1. Na3VO4 (P-43m): DFT (r2SCAN) max. k_t² 8.2 %, highest longitudinal piezoelectric charge constant 12.7 pC/N, maximum longitudinal piezoelectric constant e33 0.58 C/m2, maximum effective transverse piezoelectric coefficient e31,f 0.59 C/m2, maximum piezoelectric voltage constant g33 232.2 mV m/N, maximum piezoelectric energy-harvesting FOM (e31,f)²/(ε_0ε_r) 7.1 GPa
2. wurtzite lithium fluoride: r²SCAN+rVV10 magnetic moment per atom 0.00 Bohr magnetons per atom
3. AuK2As (Cmme, #67): r²SCAN+rVV10 calculated bandgap 1.39 eV
4. TeSe5 (P2): optB86b-vdW ΔEf 0.00 eV per atom
5. ZrI2 (zirconium diiodide) (P63/mmc, #194): HSE06+D3 ΔEf -1.06 eV per atom; vs experiment: ZrI2 (phase not stated): formation enthalpy -259.41 kJ/mol, or -0.89619 eV/atom (298 K)
6. CrSeBr (chromium selenide bromide) (P42/mmc, #131): r²SCAN, averaged at 300 K direction-averaged hole mass 0.27 m_e
7. Bi2Pt2Ba3I (P63/mmc, #194): r²SCAN+rVV10 net transport spin polarization along the majority-spin direction 0.0 %, RMS Fermi velocity vF,rms 4.94 10⁵ m/s, minimum plasma energy ħω_p over all directions 0.15 eV, electron mean free path–resistivity product λρ_0 49.8 10⁻¹⁶ Ω m², (ρλ)_min (best transport axis) 33.5 10⁻¹⁶ Ω m², maximum plasma frequency over all directions 3.06 eV
8. In2NiLi (Fm-3m, #225): DFT (r2SCAN) mean atomic volume 16.1 A^3/atom
9. BePd2 (I4/mmm, #139), element: Be: PBEsol, harmonic lowest Γ-point optical phonon frequency (PBEsol, negative if imaginary) 109 cm^-1, highest Γ-point phonon frequency without LO-TO splitting (PBEsol) 442 cm^-1, PBEsol-calculated frequency of the lowest-lying cell-doubling phonon (negative for an unstable mode) 73 cm^-1, largest imaginary phonon frequency from PBEsol (shown as negative, 0 if none) 0 cm^-1, ω_max (PBEsol phonons) 447 cm^-1, PBEsol mean phonon frequency ⟨ω⟩ 233 cm^-1
10. SnBa4Te5 (Imm2, #44): DFT (r2SCAN) ΔEf -1.72 eV per atom
11. Heusler InFeCo2 (Fm-3m, #225): phonons alone in PBEsol, with the spins held in order, at 300 K intrinsic (phonon-limited) resistivity ρ at room temperature 5.53 μΩ-cm, electron MFP for e-ph scattering ℓe-ph(300 K) 24.1 nm
12. BiLi2 (Cmcm, #63): r²SCAN+rVV10, for the best-conducting or the mean polarisation lowest plasmon energy (best-conducting or mean polarization) 12.50 eV
13. monoclinic barium magnesium disilicate: r²SCAN, Reuss's bound at 300 K BR (300 K, r2SCAN) 77.4 GPa; vs experiment: bulk modulus 85 GPa (high-pressure synchrotron X-ray diffraction)
14. Y6MoO12 (R-3): DFT (r2SCAN) ΔEf -3.56 eV per atom
15. ScMg4PS4 (Cm, #8): hybrid DFT (HSE06) ΔEf -1.57 eV per atom
16. BeICl (Cmmm, #65), carriers: holes: PBEsol, with the gap widened to HSE06's optical dielectric constant ε∞ with the gap opened to match HSE06 3.2, ε_static (Eg widened to the HSE06 value) 4.2